Calculated properties

Calculations on the reaction Si-N + NH3 → Si-NH2 + H-N of one molecule with one Si-N bond in SiOCN (amorphous, 11 at% H, model formula Si40O40N18C10H14) (at one 1.73 Å bond picked as typical, with the attacked Si bonded to 2 O, 1 N and 1 C, and the leaving N to 3 Si at angles of 116° and 118° to the bond, in the product) with r2SCAN+rVV10 (remark: the glass is a bond-switching model; the attacked bond doesn't fully break) yield a Bader charge of the attacked Si of 3.07 e, a Bader charge of the leaving N of -2.02 e, a Bader charge of the molecule's N of -1.49 e and a Bader charge of the transferred H of 0.46 e.

Calculations on platinum dialuminide [Fm-3m] (CaF2-type, under uniaxial tensile stress along [111]) with r²SCAN (remark: past the first instability in r2SCAN) yield a true tensile stress (at 32.5% tensile strain) of 18.6 GPa, a true tensile stress (at 35% tensile strain) of 18.3 GPa and a true tensile stress (at 37.5% tensile strain) of 17.3 GPa.

Calculations on Zr(NEtMe)4 adsorbed on amorphous Si3N4 with 4.3 NH2 and 4.3 NH per nm² (non-dissociative adsorption, θ = 0.43 nm⁻²) with r2SCAN+rVV10 (remark: not checked against measurements; one small patch, and a learned potential made the glass; the surface is metastable, as it has a lower form; a bond of the surface opens) yield an adsorption energy (negative if bound) of -1.74 eV.

Calculations on In on Al's site at the intrinsic stacking fault on (111) in AlSb [F-43m] (charge 0, relative to its site in the bulk) with r2SCAN (VASP) (remark: not checked against measurements) yield a site energy (0.5 Å from the fault's middle towards the cation face, in hexagonal stacking) of -0.018 eV, a site energy (3.1 Å from the fault's middle towards the anion face, in hexagonal stacking) of -0.015 eV, a site energy (4.0 Å from the fault's middle towards the cation face, in cubic stacking) of -0.002 eV and a site energy (11.2 Å from the fault's middle towards the cation face, in cubic stacking) of 0.000 eV.

Calculations on the reaction Al(iPr-amd)(C2H5)* → Al(iPr-amd)* + C2H5* on Al/Ni-terminated NiAl(110) (iPr-amd: N,N'-diisopropylacetamidinate) with rev-vdW-DF2 (remark: this method missed its lab check) yield an activation barrier from the adsorbed reactant of 0.66 eV.

With ωB97M-V//r2SCAN+rVV10, we obtain for the reaction GaCl2* + F* → Ga vacancy + GaFCl2(g) at a top Ga atom (originally bonded to 5 F) on GaF3(01-12) at its fivefold site (2.01 nm² cell) (remark: not checked against measurements; a state may be metastable) a desorption energy of the etch product of 3.57 eV.

Calculations on a rearranged form of amorphous SiO2 with free OH, after adsorbing 0.7 HF per nm² (1.45 nm² cell) with r2SCAN+rVV10 (remark: a rebuilt layer, which a real surface needn't reach; one patch of a glass that a learned potential made) yield a mean Bader charge (added F bonded to 1 Si) of -0.86 e and a mean F-Si bond length (added F bonded to 1 Si) of 1.574 Å.

With r²SCAN, we obtain for a freestanding (010) thin film (t = 1.17 nm) of nickel monosilicide [Pnma] (7 layers of atoms, upper face decorated with ordered hydrogen adatoms (3.5 nm⁻²), J ∥ [100], T = 300 K) (remark: not checked against measurements) a ballistic conductance per width (Fermi level shifted by -0.2 eV) of 6.84 G₀/nm, a ballistic conductance per width (Fermi level shifted by -0.1 eV) of 7.45 G₀/nm, a ballistic conductance per width (Fermi level shifted by +0.1 eV) of 8.11 G₀/nm and a ballistic conductance per width (Fermi level shifted by +0.2 eV) of 8.02 G₀/nm.

With HSE06, we obtain for In,Nb-codoped polar orthorhombic Hf0.5Zr0.5O2 (Pca2₁) with 12.5% In and 12.5% Nb on the cation sites (0 GPa, Hf12Zr12In4Nb4O64 quasirandom supercell, single configuration, single domain, 1-axis on the long axis, 3-axis on the polarization vector as defined from cubic fluorite) (remark: not checked against measurements) an elastic constant C11 of 245 GPa, an elastic constant C22 of 377 GPa, an elastic constant C33 of 371 GPa, an elastic constant C23 of 119 GPa, an elastic constant C13 of 58 GPa and an elastic constant C12 of 94 GPa.

Calculations on the reaction Ru(EtCp)(NC4H4) → C11H12NRu* + H* (by C-H scission; Ru(EtCp)(NC4H4) = (ethylcyclopentadienyl)(pyrrolyl)ruthenium) at a full inhibitor layer of butanethiol (bound by BuSH → C4H9S* + ½ H2; 5.7 per nm²), less one molecule per cell, on bare Ru(0001) surface (1.57 nm² surface unit cell, gas-phase pressure of 10 Pa) with transition-state theory on rev-vdW-DF2//r2SCAN+rVV10 (remark: not checked against measurements; an unconfirmed saddle; assumes that the H is carried off; with estimated vibrations) yield a log10 of the net rate per site in s⁻¹, ignoring competing reactions (150 °C) of -10.3, a log10 of the net rate per site in s⁻¹, ignoring competing reactions (250 °C) of -8.6 and a log10 of the net rate per site in s⁻¹, ignoring competing reactions (350 °C) of -7.5.

Calculations on a Ga atom (bonded to 4 O at 1.84 to 1.93 Å) in amorphous InGaO_x (In/Ga = 3/1) (melt-quench model no. 4, without defects) with r²SCAN (remark: such values missed their lab check; a learned potential made the glass; the sign means little, as η is near 1) yield a quadrupole coupling C_Q of ⁷¹Ga of -13.4 MHz and a field-gradient asymmetry η of 0.98.

Calculations on the monoanion [MoO3(C2H5O2)]⁻ in water solution (tetrahedral, singlet, ligand bound by 1 alcohol O, protonated at alcohol O; ligand, in any protonation state: ethylene glycol) with ωB97M-V/SMD//B3LYP-D4 with no outer waters yield a Wiberg bond order from Mo to the ligand's alcohol O of 0.76, a lowest Wiberg bond order from Mo to oxo of 1.43 and a highest Wiberg bond order from Mo to oxo of 1.49.

With r²SCAN, we obtain for an O atom (bonded to 2 In, 1 Ga and 1 Zn; to 1 In, 1 Ga and 1 Zn without the defect; 3.12 Å from the defect) at interstitial H (charge +1; as a hydroxyl; nearest metals Ga at 2.4 Å, Zn at 2.5 Å, In at 2.5 Å, Zn at 2.7 Å and In at 2.7 Å) in amorphous In-Ga-Zn-O (In:Ga:Zn = 4:2:3) (remark: not checked against measurements; a learned potential made the glass; without the cell's charged background, about 0.2 eV higher per unit of positive charge; with the core hole its sign may differ) an initial-state O 1s binding-energy shift (relative to its element's mean in the defect-free film) of 0.41 eV and an initial-state O 1s binding-energy shift (relative to the same atom without the defect) of 0.19 eV.

Calculations on the first transition state in the aqueous cleavage of the Si-O bond of Si(OH)2-O in the ring Si(OH)2O(SiH2O)4 (a cluster model of SiO2) by HF2⁻ (3 further explicit waters, etchant at 1 mol/L, associative path; at this point: Si-F forms) with B3LYP-D4/C-PCM yield a Si-O distance (bond to the leaving group) of 1.652 Å, a magnitude of the imaginary frequency of 126 cm-1, a Si-F distance (forming bond) of 2.104 Å and an angle between the forming bond and the bond to the leaving group of 82 degrees.

Calculations on S substituting for Al at the coincidence interface of Al3Sc(111) with Ru(0001) (substituting for Al 3.3 Å from the interface plane, one solute atom per 0.87 nm², matched at 3:13 surface cells, rotated by 16.1°, Ru strained by 2.7% and 2.7%) with r²SCAN (remark: not checked against measurements; an idealized interface, with no sites tried inside the Ru; the two sides sheared, so it depends on the coverage) yield a segregation energy from a substitutional site in bulk Al3Sc (negative if bound) of -0.61 eV.

Calculations on Nb_i in diamond cubic elemental silicon (charge +2, spin 3/2, about Td symmetry, nucleus: Nb with 10 Si at 2.49 to 2.79 Å, part of the defect and with the most spin) with r2SCAN on HSE06 geometries (remark: transition-metal guests' couplings missed their lab check; sensitive to the k-mesh; much of the isotropic part may be the PAW potential's error; the PAW potential put a test molecule's isotropic part far off; the orbital term is left out, and may be large; in a test radical the isotropic part was over 25% off the all-electron value) yield an isotropic ⁹³Nb hyperfine coupling a of -61.3 MHz.

Calculations on an F atom (bonded to P of the surface) of reacted XeF2 (split into Xe (with no bond to the surface), F (on P) and F (on In)) on bare InP(110) (coverage 0.68 per nm²) with r2SCAN+rVV10 (remark: other products may be lower) yield a bond length F-P (to the surface) of 1.62 Å and a height above the adsorbate-free surface's top heavy atom of 0.9 Å.

Calculations on the gas-phase reaction HfCl(NMe2)3 → HfCl(NMe2)2 + NMe2 with ωB97M-V//PBE0-D3(BJ) (remark: not checked against measurements) yield a bond dissociation enthalpy at 298 K of 402.8 kJ/mol, a Gibbs energy of reaction at 298 K and 1 bar of 343 kJ/mol, a Gibbs energy of reaction at 500 K and 1 bar of 302 kJ/mol and a Gibbs energy of reaction at 700 K and 1 bar of 262 kJ/mol.

With ωB97M-V//ωB97X-D3(BJ), we obtain for SiF(NCO)⁺ formation from gas-phase SiF2(NCO) (e⁻ + SiF2(NCO) → SiF(NCO)⁺ + F + 2e⁻) (remark: not checked against measurements) a thermochemical threshold energy at 0 K of 14.28 eV.

Calculations on beta-MoB [Cmcm] with r²SCAN yield a lattice constant a of 3.147 Å, a lattice constant b of 8.4926 Å and a lattice constant c of 3.0827 Å. In experiments on it, a = 3.142, b = 8.496, c = 3.072 Å (on the paper's own axes).

With PBEsol, we obtain for Li2PtIn [F-43m] (remark: not checked against measurements) a product ρλ of resistivity and mean free path (constant mean free path) of 9.31 ×10⁻¹⁶ Ω m².

Calculations on an inhibitor layer of butylphosphonic acid (bound by BuPO3H2 → PC4H10O3* + ½ H2) on bare W(110) surface (1.48 nm² supercell) with r2SCAN+rVV10 (remark: this method missed its lab check on layers' densities and losses; its electronic state is in doubt) yield a reaction energy per added molecule (from 4.7 to 5.4 per nm²) of -2.43 eV and a reaction energy per added molecule (from 5.4 to 6.1 per nm²) of -0.11 eV.

Calculations on the reaction PH2* → PH* + H* on Ru/Si-terminated CsCl-type RuSi(110) with harmonic transition-state theory on rev-vdW-DF2 (remark: this method missed its lab check on barriers) yield a log10 of the forward rate constant in s⁻¹ (200 °C) of 5.9, a log10 of the forward rate constant in s⁻¹ (300 °C) of 7.1, a log10 of the forward rate constant in s⁻¹ (400 °C) of 8.0 and a log10 of the backward rate constant in s⁻¹ (300 °C, per site at unit coverages) of 8.4.

Calculations on the gas-phase dissociative ionization e⁻ + InMe3(PMe3) → InMe3 + PMe3⁺ + 2 e⁻ with r2SCAN-D4//ωB97X-D3(BJ) (remark: not checked against measurements) yield a thermochemical threshold energy at 0 K of 8.27 eV.

Calculations on an O atom (bonded to 1 In, 1 Ga and 1 Zn; 2.78 Å from the defect) at an O vacancy (charge +2; the missing O was bonded to 2 In and 2 Zn; nearest metals In at 2.4 Å, Zn at 2.4 Å, In at 2.4 Å, Zn at 2.5 Å and Zn at 3.2 Å) in amorphous InGaZnO4 quenched at 270 K/ps with HSE06 on r2SCAN geometries (remark: such values missed their lab check; a learned potential made the glass) yield a quadrupole coupling C_Q of ¹⁷O of 5.44 MHz.

Calculations on Ag_Hf in monoclinic hafnium(IV) oxide [P21/c] (charge -3, atom: O with 2 Hf at 1.94 to 2.02 Å and 1 Ag at 2.25 Å, 2.3 Å from the defect) with r²SCAN yield a Bader charge of O (ground state) of -1.23 e and a change in the Bader charge of O (from the perfect crystal) of 0.06 e.

Calculations on the reaction Al(CH3)2* + CoCl2* → Al(CH3)2Cl* + CoCl* on Al/Co-terminated CoAl(110) with harmonic transition-state theory on rev-vdW-DF2 (remark: this method missed its lab check on barriers; the saddle has no imaginary mode on a rigid slab; close to its periodic image, so may depend on the cell's size; a lower path, on which other bonds change too, may exist; the barrier may be too low, as DFT didn't follow the whole path) yield a log10 of the forward rate constant in s⁻¹ (200 °C, per site at unit coverages) of 7.7, a log10 of the forward rate constant in s⁻¹ (300 °C, per site at unit coverages) of 8.4 and a log10 of the forward rate constant in s⁻¹ (400 °C, per site at unit coverages) of 8.9.

Calculations on intact adsorbed GaEt3 on bare RuAl(110) (coverage 1.00 per nm²) with r2SCAN on r2SCAN+rVV10 geometries (remark: partly dissociated, with a bond stretched by over 18%; at best metastable, as a reacted form is lower) yield a work function with the adsorbate of 3.97 eV.

With r2SCAN ΔSCF on r2SCAN+rVV10 geometries, we obtain for a C atom (bonded to 2 H, O and C) of gaseous ethanol (EtOH) (molecule in isolation) a core-level C 1s binding energy (from the vacuum level, calibrated to one measured line) of 292.34 eV, a core-level C 1s binding-energy shift (relative to C bonded to 4 H in gaseous CH4) of 1.50 eV, an initial-state part of the C 1s shift (relative to C bonded to 4 H in gaseous CH4) of 1.84 eV and a final-state (screening) part of the C 1s shift (relative to C bonded to 4 H in gaseous CH4) of -0.34 eV.

Calculations on the gas-phase dissociative ionization e⁻ + Mn(MeCp)(CO)3 → Mn(MeCp)(CO)2⁺ + CO + 2 e⁻ with ωB97M-V//ωB97X-D3(BJ) (remark: far from the other functionals; the double hybrid and the other functionals disagree) yield a thermochemical threshold energy at 0 K of 8.28 eV.

With LDA, we obtain for a (111)-oriented SrTiO3/SrHfO3 perovskite superlattice (repeating sequence of 2 then 2 cation planes, unstressed cell) (remark: not checked against measurements) an energy relative to 0.5 perovskite SrTiO3 + 0.5 perovskite SrHfO3 of 83.6 meV per formula unit.

Calculations on v_Mg in B1 magnesium monoxide (charge -1, spin 1/2, about C4v symmetry, nucleus: Mg with 6 O at 2.02 to 2.15 Å, 2.15 Å from the atom with the most spin, mean of 4 alike) with DD-PBE0 on HSE06 geometries (remark: HSE06, which gave the structure, may spread the hole too far) yield a quadrupole coupling eQVzz/h of ²⁵Mg of 4.33 MHz and a net spin on the atom (in its Voronoi cell) of -0.005 electrons.